Calculated properties

MgCdSc4Se8 in F-43m | DFT-PBEsol | calculated band gap: 0.63 eV
vacancy-ordered double perovskite Rb2TeCl6 in Fm-3m | DFT-PBEsol | calculated band gap: 2.60 eV; vs experimental value: optical gap = 2.38 eV (300 K, diffuse reflectance)
MnBi2Te4 in R-3m, biaxial ε∥ = -1.5%, (0001) plane | rev-vdW-DF2 | calculated band gap: 0.29 eV; vs experimental value: unstrained MnBi2Te4 (R-3m): band gap = 0.17 eV (single crystal, 30 K, infrared interband onset)
Cu3NbSe2S2 in Cmm2 | hybrid DFT (HSE06) | calculated band gap: 2.39 eV